Computed values

Formula & Space group & Case & Method & Result & measured \\
\hline
Ca3ZnCoO6 & R-3c & - & r²SCAN+U & crystal density 4.53 g/cm3; energy above the lowest-energy combination of other phases 3 meV atom⁻¹ & - \\
(C3H10N)(BF4) & P21/m & - & r²SCAN+rVV10 & average volume per atom 8.3 A^3/atom & volume 8.81 Å³/atom (100 K, diffraction) \\
K5AuSn4 & I-4 & - & r2SCAN & average volume per atom 39.5 A^3/atom & - \\
BiFeO3 & P31c & - & r²SCAN+U & crystal density 7.82 g/cm3; energy above the lowest-energy combination of other phases 57 meV atom⁻¹ & BiFeO3 (rhombohedral R3c): density 8.33 g/cm³ (powder, X-ray density, XRD Rietveld) \\
LiTi2Ni3Sb3 & Imm2 & no spin & PBE & average volume per atom 17.4 A^3/atom & - \\
Li3Co2(PO4)(P2O7) & P1 & - & r2SCAN & theoretical Eg (direct) 1.98 eV & - \\
LiOH·H2O & C2/m & - & r2SCAN & average volume per atom 7.5 A^3/atom & volume 7.59 Å³/atom (diffraction) \\
elpasolite dipotassium sodium hexafluoroaluminate & - & - & r²SCAN+U & average volume per atom 13.2 A^3/atom & volume 13.36 Å³/atom (diffraction) \\
KNaO & P4/nmm & - & r2SCAN & average volume per atom 16.2 A^3/atom & - \\
LuB3O6 & R3 & - & r2SCAN & magnetic moment per atom 0.00 μ_B/atom & - \\
KCdScTe3 & R3m & - & HSE06 & theoretical Eg (direct) 2.21 eV; crystal density 4.77 g/cm3; energy above the lowest-energy combination of other phases 29 meV atom⁻¹ & - \\
CaPb & P4/mmm & - & r2SCAN & shear elastic modulus 22 GPa; Young modulus 56 GPa & - \\